Compound, Space group, Method, V/N [Å3/atom], expt.
Cs2CuNbSe4, "Fddd, orthorhombic", PBE, 35.7, "volume 33.39 Å³/atom (293 K, diffraction)"
delafossite CrCuO2, -, AM05, 10.5, volume 10.91 Å³/atom (diffraction)
FeBr2, P-3m1, PBE0, 29.4, "volume 25.63 Å³/atom (293 K, diffraction)"
rhombohedral BiI3, R-3, vdW-DF-cx, 42.2, volume 42.23 Å³/atom (diffraction)
B6Pr, "Pm-3m, cubic", revPBE+D3, 9.9, volume 10.00 Å³/atom (diffraction)
SrBi2Nb2O9, Cmc21, HSE06, 14.0, volume 13.53 Å³/atom (diffraction)
chalcopyrite AlCuS2, "I-42d, tetragonal", BEEF-vdW, 19.1, volume 18.38 Å³/atom (diffraction)
rhombohedral Sm, -, r2SCAN, 34.5, volume 33.12 Å³/atom (diffraction)
half-Heusler CdLiP, -, PBEsol, 18.3, -
filled skutterudite CeOs4P12, -, r2SCAN, 15.6, -
rock-salt CaTe, Fm-3m, "r2SCAN+rVV10, at 300 K with vibrations", 32.4, volume 31.93 Å³/atom (diffraction)
CsCl-type AuTm, -, PBEsol, 21.4, volume 21.73 Å³/atom (diffraction)
ISbSe, "Pnma, orthorhombic", SCAN, 33.3, volume 31.15 Å³/atom (diffraction)
Cs2O12TeW3, "P63, hexagonal", PBE+D3, 16.4, "volume 16.03 Å³/atom (296 K, diffraction)"
Nb5Si3, "I4/mcm, tetragonal", vdW-DF-cx, 15.9, volume 16.03 Å³/atom (diffraction)
CdI2-type CoI2, -, r2SCAN, 32.6, -